Simulation summary

r²SCAN gives ScZrZnCd [I4/mmm] a calculated density of 6.493 g/cc, a mean NN distance of 2.948 Å, a lattice parameter a of 4.747 Å, a c-axis length of 14.25 Å and an average of the 14 shortest interatomic distances from the Sc site of 3.149 Å. r²SCAN predicts that BaTiAs2 [P6_3/mmc] has a calculated density of 5.642 g/cc, a mean NN distance of 2.800 Å, a lattice parameter a of 3.963 Å, a c-axis length of 14.50 Å and an average of the 6 shortest interatomic distances from the Ti site of 2.659 Å. r²SCAN gives RuGe [P6/mmm] a calculated density of 8.714 g/cc, a mean NN distance of 2.543 Å, a lattice parameter a of 5.392 Å, a c-axis length of 3.944 Å and an average of the 10 shortest interatomic distances from the Ru site of 2.623 Å. HSE predicts that Be2AgGaSe4 [I-42m] has a calculated density of 5.111 g/cc, a mean NN distance of 2.333 Å, a lattice parameter a of 5.497 Å, a c-axis length of 11.00 Å and an average of the 4 shortest interatomic distances from the Ag site of 2.577 Å. r²SCAN gives BaPdCdGa [R3m] a calculated density of 6.667 g/cc, a mean NN distance of 2.877 Å, a lattice parameter a of 4.553 Å, a c-axis length of 17.73 Å and an average of the 6 shortest interatomic distances from the Cd site of 2.824 Å. r2SCAN+D3(BJ) gives arsenic [R-3m] a calculated density of 4.268 g/cc, a mean NN distance of 2.434 Å, a lattice parameter a of 8.481 Å, a c-axis length of 11.23 Å and an average of the 3 shortest interatomic distances from the As site of 2.434 Å. In the lab, As (trigonal, R-3m) shows a density of 5.7 g/cm³ (298 K). HSE predicts that Li2SrCaAs2 [P-3m1] has a calculated density of 3.651 g/cc, a mean NN distance of 2.766 Å, a lattice parameter a of 4.429 Å, a c-axis length of 7.802 Å and an average of the 3 shortest interatomic distances from the As site of 2.561 Å. HSE predicts that RbN3 [R-3m] has a calculated density of 2.202 g/cc, a mean NN distance of 1.640 Å, a lattice parameter a of 4.479 Å, a c-axis length of 16.60 Å and an average of the 6 shortest interatomic distances from the Rb site of 3.037 Å. Experiment gives RbN3 (I4/mcm) a density of 2.79 g/cm³. HSE gives KNCO [R3m] a calculated density of 1.650 g/cc, a mean NN distance of 1.602 Å, a lattice parameter a of 4.201 Å, a c-axis length of 16.02 Å and an average of the 6 shortest interatomic distances from the K site of 2.835 Å. r²SCAN gives NaCu3O2 [P2] a calculated density of 4.768 g/cc, a mean NN distance of 1.880 Å, a lattice parameter a of 4.250 Å, a lattice parameter b of 4.424 Å, a c-axis length of 9.181 Å and a lattice angle β of the conventional cell of 97.54 °. r²SCAN predicts that MgAg3B [P63/mmc] has a calculated density of 7.606 g/cc, a mean NN distance of 2.387 Å, a lattice parameter a of 6.354 Å, a c-axis length of 4.479 Å and an average of the 2 shortest interatomic distances from the Ag site of 2.303 Å. GGA-PBEsol gives Au3Sn2In [P-6m2] a calculated density of 11.96 g/cc, a mean NN distance of 2.888 Å, a lattice parameter a of 3.264 Å, a c-axis length of 14.19 Å and an average of the 12 shortest interatomic distances from the Sn site of 3.208 Å. r²SCAN gives CsMgAuSeS [C2/m] a calculated density of 5.348 g/cc, a mean NN distance of 2.649 Å, a lattice parameter a of 14.43 Å, a lattice parameter b of 6.514 Å, a c-axis length of 6.147 Å and a lattice angle β of the conventional cell of 90.35 °. GGA-PBEsol predicts that RbScS2 [R-3m] has a calculated density of 3.435 g/cc, a mean NN distance of 2.754 Å, a lattice parameter a of 3.807 Å, a c-axis length of 22.48 Å and an average of the 6 shortest interatomic distances from the Sc site of 2.597 Å. In the lab, it shows a = 3.83 Å (single crystal, single-crystal X-ray diffraction). r²SCAN gives ScAl2GaN4 [Pmm2] a calculated density of 4.020 g/cc, a mean NN distance of 1.933 Å, a lattice parameter a of 3.195 Å, a lattice parameter b of 6.406 Å, a c-axis length of 4.535 Å and an average of the 4 shortest interatomic distances from the Sc site of 2.070 Å. r²SCAN predicts that LaMgZn2 [Amm2] has a calculated density of 5.202 g/cc, a mean NN distance of 2.764 Å, a lattice parameter a of 4.454 Å, a lattice parameter b of 3.830 Å, a c-axis length of 11.00 Å and an average of the 7 shortest interatomic distances from the La site of 3.115 Å. r²SCAN gives Ti2PtSi2 [P4/mbm] a calculated density of 7.844 g/cc, a mean NN distance of 2.449 Å, a lattice parameter a of 6.196 Å, a c-axis length of 3.827 Å and an average of the 4 shortest interatomic distances from the Pt site of 2.422 Å. r²SCAN predicts that CaB2HfO6 [R-3c] has a calculated density of 4.922 g/cc, a mean NN distance of 1.549 Å, a lattice parameter a of 4.902 Å, a c-axis length of 32.71 Å and an average of the 6 shortest interatomic distances from the Ca site of 2.408 Å. r²SCAN predicts that Ca2OS [R-3m] has a calculated density of 2.926 g/cc, a mean NN distance of 2.575 Å, a lattice parameter a of 3.701 Å, a c-axis length of 18.40 Å and an average of the 6 shortest interatomic distances from the Ca site of 2.635 Å. r²SCAN predicts that Ag4S5O [C2] has a calculated density of 5.174 g/cc, a mean NN distance of 2.276 Å, a lattice parameter a of 11.73 Å, a lattice parameter b of 4.484 Å, a c-axis length of 9.392 Å and a lattice angle β of the conventional cell of 127.9 °. HSE predicts that Mg3HgSe2Te2 [R3m] has a calculated density of 4.693 g/cc, a mean NN distance of 2.662 Å, a lattice parameter a of 4.420 Å, a c-axis length of 43.08 Å and an average of the 4 shortest interatomic distances from the Hg site of 2.791 Å. r²SCAN predicts that VFe2ZnN [P4/mmm] (remark: not the ground state) has a calculated density of 7.045 g/cc, a mean NN distance of 2.069 Å, a lattice parameter a of 3.787 Å, a c-axis length of 3.978 Å and an average of the 2 shortest interatomic distances from the V site of 1.989 Å. r²SCAN gives Co4In3Ge [Pmmm] a calculated density of 9.487 g/cc, a mean NN distance of 2.555 Å, a lattice parameter a of 3.054 Å, a lattice parameter b of 4.325 Å, a c-axis length of 8.651 Å and an average distance between In and its 14 nearest neighbours of 2.850 Å. r²SCAN gives LaZn2Al2 [P4/mmm] a calculated density of 5.433 g/cc, a mean NN distance of 2.681 Å, a lattice parameter a of 4.197 Å, a c-axis length of 5.615 Å and an average of the 16 shortest interatomic distances from the La site of 3.360 Å. r²SCAN gives VFe3 [I4/mmm] (remark: doubtful) a calculated density of 7.441 g/cc, a mean NN distance of 2.443 Å, a lattice parameter a of 3.454 Å, a c-axis length of 8.172 Å and an average of the 12 shortest interatomic distances from the Fe site of 2.598 Å. r²SCAN gives Sc2As [P-62m] a calculated density of 4.583 g/cc, a mean NN distance of 2.792 Å, a lattice parameter a of 7.318 Å, a c-axis length of 3.862 Å and a mean first-shell distance at the Sc site of 3.069 Å. r²SCAN gives TaNb5N6 [P-62m] a calculated density of 9.481 g/cc, a mean NN distance of 2.201 Å, a lattice parameter a of 5.138 Å, a c-axis length of 5.588 Å, an average distance between Nb and its 6 nearest neighbours of 2.214 Å and an average distance between Ta and its 6 nearest neighbours of 2.193 Å. GGA-PBEsol predicts that NbPd6Ga [P4/mmm] has a calculated density of 11.34 g/cc, a mean NN distance of 2.737 Å, a lattice parameter a of 3.890 Å, a c-axis length of 7.757 Å and an average of the 12 shortest interatomic distances from the Pd site of 2.748 Å. r²SCAN gives Ti6Nb3NiPd2 [Cmmm] a calculated density of 7.218 g/cc, a mean NN distance of 2.721 Å, a lattice parameter a of 4.478 Å, a lattice parameter b of 13.43 Å, a c-axis length of 6.407 Å and an average distance between Pd and its 8 nearest neighbours of 2.740 Å. GGA-PBEsol predicts that Ta2CrMn2Co [C2/m] has a calculated density of 12.68 g/cc, a mean NN distance of 2.478 Å, a lattice parameter a of 8.039 Å, a lattice parameter b of 4.716 Å, a c-axis length of 4.805 Å and a lattice angle β of the conventional cell of 123.1 °. GGA-PBEsol gives Ca3Hg2Ga [P4/mmm] a calculated density of 6.543 g/cc, a mean NN distance of 3.180 Å, a lattice parameter a of 3.698 Å, a c-axis length of 10.97 Å and an average of the 8 shortest interatomic distances from the Hg site of 3.207 Å. r²SCAN predicts that Ca2SiAl [Cmcm] has a calculated density of 2.414 g/cc, a mean NN distance of 2.889 Å, a lattice parameter a of 9.001 Å, a lattice parameter b of 7.628 Å, a c-axis length of 5.418 Å and an average of the 2 shortest interatomic distances from the Si site of 2.695 Å.